Calculated properties

Compound	Space group	System	experiment	Functional	Result
trigonal Fe6SnPb2Si3	P3m1	-	-	revPBE	calculated band gap 0.00 eV
Fe2GeS4	Fd-3m	+0.8% biaxial strain in the (001) plane	-	DFT (PBE)	density of states within about 0.4 eV of the Fermi level 0.519 states/eV per atom
tetragonal Cs2CuAlI6	P4/mmm	-	-	DFT (PBEsol)	density of states within about 0.2 eV of the Fermi level 0.139 states/eV per atom
monoclinic LiCu3Al4O8	C2	ε_biax = -1% in the (010) plane	-	rigid-ion Morse (force field)	energy relative to the unstrained cell 1.672 meV/atom; mean in-plane stress, positive in tension -2.802 GPa
hexagonal LiCoO2	P6_3mc	-	LiCoO2 (R-3m): volume = 8.06 Å³/atom (diffraction)	DFT (PBE)	volume 8.3 Å³ per atom
CuNbO3	R-3c	-	-	SevenNet-0+D3(BJ) (machine-learned potential)	elastic constant C44 64.54 GPa; highest zone-centre vibration of the computed cell 806.8 cm⁻¹; Poisson's ratio (Hill average) 0.387; longitudinal speed of sound in a polycrystal 6.793 km/s; transverse speed of sound in a polycrystal 2.922 km/s; elastic Debye temperature 438.8 K
KGeAsCl2	P-6m2	-	-	DFT-LDA	density of states within about 0.2 eV of the Fermi level 1.089 states/eV per atom
Ga5Al2NAs6	Cm	-	-	DFT (PBEsol)	density 4.909 g/cm³; mean distance to the nearest neighbour 2.330 Å; mean distance from the N site to its 4 nearest neighbours 2.205 Å
orthorhombic MgPb	Pmma	ε_biax = -1.5% in the (001) plane	-	DFT (PBE)	mean Fermi velocity 10.99 10⁵ m/s; energy relative to the unstrained cell 1.672 meV/atom; mean in-plane stress, positive in tension -0.994 GPa
orthorhombic FePtPdNi	Pmmm	ε_biax = -1.2% in the (010) plane	-	WC	calculated band gap 0.00 eV
tetragonal Pt8Bi2Te	P4/mmm	P = 3 GPa	-	DFT (PBEsol)	volume 17.8 Å³ per atom
Ta2As3P	Cm	+1% uniaxial strain along [001]	-	DFT (PBEsol)	longest distance from As to its first shell of neighbours 2.985 Å; mean transverse strain -0.217 %
orthorhombic Al4PAs3	Amm2	-	-	DFT (PBEsol)	mean electron mass 0.30 electron masses
Cu2Cr2PAs	P4mm	-	-	DFT-LDA	density of states within about 0.2 eV of the Fermi level 0.474 states/eV per atom; spin polarisation near the Fermi level 2.47 %; largest spin moment on one atom 2.827 μB
rutile SnO2	P42/mnm	-	-	DFT-LDA	lowest optical phonon at the zone centre (negative if imaginary) 95.08 cm⁻¹
tetragonal HfZrSi2O8	I-4m2	-	-	DFT (PBE)	mean electron mass 1.88 electron masses
trigonal CdMnSeTe	P3m1	constrained to the CdZnSeTe lattice	-	r2SCAN meta-GGA	net moment 1.25 μB per atom
cubic BaSrTi2O6	Fm-3m	-	Ba0.5Sr0.5TiO3 (alloy, Pm-3m): optical gap = 3.2 eV (film, spin-coated at 8000 rpm on Si(100), annealed 850 C, reflectance Tauc plot)	GLLB-SC	calculated band gap 3.84 eV
MAX-phase V2GaN	-	uniaxially strained by -1% along [0001]	-	DFT (PBE)	density of states within about 0.2 eV of the Fermi level 0.763 states/eV per atom; energy relative to the unstrained cell 0.685 meV/atom; uniaxial stress, positive in tension -1.980 GPa
orthorhombic EuAuSn2	Cmcm	-	-	PBE+U	largest spin moment on one atom 6.750 μB
rhombohedral Ge3Si	R3m	ε_biax = +2.4% in the (11-20) plane, all other strains zero	-	GFN1-xTB (tight binding)	energy relative to the unstrained cell 13.35 meV/atom; mean in-plane stress, positive in tension 3.504 GPa
Rb2PtS2	Immm	-3.6% uniaxial strain along [100]	Rb2PtS2 (Immm): a = 3.64, b = 7.33, c = 9.87 Å (diffraction, on the paper's own axes)	DFT (PBE)	lattice constant a 3.553 Å; lattice constant b 7.485 Å; lattice constant c 10.07 Å; density 5.336 g/cm³; mean distance to the nearest neighbour 2.789 Å; shortest distance from Rb to its first shell of neighbours 3.422 Å
trigonal MgHgZn2O4	P3m1	-	-	PBEsol+D3(BJ)	volume 12.7 Å³ per atom
monoclinic HfMoO5	Pm	uniaxially strained by -3% along [100]	-	PET-OMAD-S+D3(BJ) (machine-learned potential)	energy relative to the unstrained cell 5.681 meV/atom; uniaxial stress, positive in tension -4.689 GPa